Simulation summary

1. A-type Y2O3, at 10 GPa: PBE lowest Γ-point phonon frequency excluding acoustic modes (imaginary reported as negative) 147.6 cm^-1, average high-frequency dielectric constant 4.470 [measured: Y2O3 (Ia-3) at ambient pressure: electronic permittivity = 3.7 (from n squared)]
2. ScBi2FeO6 [R3]: CHGNet 0.3.0 (machine-learned potential) lowest Γ-point phonon frequency excluding acoustic modes (imaginary reported as negative) 78.23 cm^-1
3. ordered GaP0.75As0.25 [P-4m2]: r2SCAN lowest Γ-point phonon frequency excluding acoustic modes (imaginary reported as negative) 91.40 cm^-1
4. Ca2AuAs [Fm-3m], -3% equibiaxial strain in (110): PBE lowest Γ-point phonon frequency excluding acoustic modes (imaginary reported as negative) 55.87 cm^-1
5. AlPO4 [I-4]: PBEsol lowest Γ-point phonon frequency excluding acoustic modes (imaginary reported as negative) 112.8 cm^-1, average high-frequency dielectric constant 2.153, long-wavelength refractive index n_∞ averaged over polarisation directions 1.467, n_e − n_o 0.003 [measured: AlPO4 (P3221): electronic permittivity = 2.35 (along c, optical value quoted from Weber's handbook); AlPO4 (cristobalite type): refractive index = 1.465 (at 589 nm)]
6. RuNiAl2 [P4/mmm], -2% equibiaxial strain in (001): PET-OMat-S (machine-learned potential) lowest Γ-point phonon frequency excluding acoustic modes (imaginary reported as negative) 170.5 cm^-1
7. Cu5NiSn2 [Amm2]: PET-OMat-S (machine-learned potential) lowest Γ-point phonon frequency excluding acoustic modes (imaginary reported as negative) 79.43 cm^-1
8. wurtzite BN, +1% equibiaxial strain in (0001): PBE lowest Γ-point phonon frequency excluding acoustic modes (imaginary reported as negative) 472.6 cm^-1, average high-frequency dielectric constant 4.570 [measured: unstrained BN (cubic, F-43m): electronic permittivity = 4.5 (300 K)]